Compound  Space group  Case  Theory  Atomic volume [Å^3/atom]  experiment
CdIn<sub>2</sub>Te<sub>4</sub> (cadmium indium telluride)  Fmm2, no. 42  -  PBE  37  CdIn2Te4 (I-4): volume = 34.10 Å³/atom (diffraction)
PbSiGe<sub>2</sub>  R3m, no. 160  -  MS2  26  -
InGaNSb  R3m, no. 160  +1.6% biaxial strain in the (0001) plane  PBEsol  22  -
ordered Ge<sub>0.75</sub>Si<sub>0.25</sub>  P3m1, no. 156  -  LAK  23  -